First-principles data

formula, symmetry, case, measured, theory, volume [Å³/atom]
triclinic ordered In0.25Ga0.5Al0.25Sb0.75As0.25, "P1, #1", -, -, MACE-MPA-0 (machine-learned potential), 29.7
CuAsSe, P-3m1, -, CuAsSe (Pbcn): volume = 21.29 Å³/atom (diffraction), DFT (r2SCAN), 21.5
LiBaSb, P63/mmc, -, "volume = 31.22 Å³/atom (293 K, diffraction)", MN15, 31.7
monoclinic WGeSi, "C2/m, #12", -, -, DFT-PBEsol, 14.1
orthorhombic calcium peroxide (CaO2), "Cmcm, #63", "biaxial ε∥ = -1.5%, (001) plane", -, DFT-PBEsol, 13.6
SrScAgSe3, Cmcm, -, -, DFT (r2SCAN), 24.1
Mg2CoZn2Cu, C2/m, -, -, DFT-PBEsol, 14.3
HfNbCu, P4/nmm, -, -, DFT-PBEsol, 16.7
trigonal tellurium (Te), "P3121, #152", [0001] axis strained uniaxially by +0.5%, unstrained Te (P3121): volume = 34.00 Å³/atom (diffraction), PET-OMat-S (machine-learned potential), 35.2
monoclinic MoNb3W4, "Cm, #8", -, -, DFT (r2SCAN), 16.5
trigonal Pb2Cu2ScCa, "P-3m1, #164", "biaxial ε∥ = +0.5%, (0001) plane", -, SevenNet-0 (machine-learned potential), 22.9
orthorhombic LiO8, "F222, #22", -, -, hybrid DFT (HSE06), 10.6
tetragonal Zn2NiCoZr2Sc2, "I4mm, #107", at a pressure of 2 GPa, -, PET-OMat-S (machine-learned potential), 17.0
InB3As2SbP, Pm, -, -, DFT (LDA), 18.1
orthorhombic PdTa2, "Fmmm, #69", -, -, PET-MAD-S 1.6 (machine-learned potential), 16.7
D022 NbAl3, I4/mmm, -, -, DFT-PBEsol, 15.7
monoclinic BiAlSe, "P21/m, #11", -, -, rVV10, 30.7
monoclinic ordered Sn0.5Si0.375Ge0.125, "Cm, #8", -, -, DFT-PBEsol, 27.3
V4AuGa, Cmmm, -, -, DFT (r2SCAN), 14.2
rhombohedral Ga2InBN4, "R3m, #160", -, -, MACE-MPA-0 (machine-learned potential), 11.1
tetragonal Ni4W, "I4/m, #87", -, volume = 11.67 Å³/atom (diffraction), hybrid DFT (HSE06), 11.3
rhombohedral ordered AlP0.6As0.2Sb0.2, "R3m, #160", -, -, DFT (r2SCAN), 22.6
trigonal Ti2Nb2TaN5, "P3m1, #156", -, -, SevenNet-l3i5 (machine-learned potential), 10.7
MgCd3S2Se2, R-3m, -, -, r²SCAN+SOC, 21.0
tetragonal ordered TaVW0.5Mo0.5, "P4mm, #99", -, -, PET-OMat-S (machine-learned potential), 15.8
2H-silicon carbide, -, [11-20] axis strained uniaxially by +0.5%, unstrained SiC (P63mc): volume = 10.34 Å³/atom (diffraction), DFT-PBEsol, 10.4
hexagonal dimanganese nitride (Mn2N), "P63/mmc, #194", -, -, OFR2, 8.6
ilmenite FeTiO3, "R-3, #148", -, volume = 10.53 Å³/atom (diffraction), hybrid DFT (HSE06), 10.4
tetragonal tricalcium aluminate (Ca3Al2O6), "I4/mmm, #139", -, Ca3Al2O6 (Pm-3m): volume = 13.43 Å³/atom (diffraction), r²SCAN+D3(BJ), 11.3
tetragonal MnPtRhTa, "I-4m2, #119", -, -, DFT (r2SCAN), 15.1
rhombohedral Sc2MgO, "R-3m, #166", -, -, vdW-DF3-opt1, 16.8
K2NaAuO, P4/mmm, -, -, hybrid DFT (HSE06), 26.2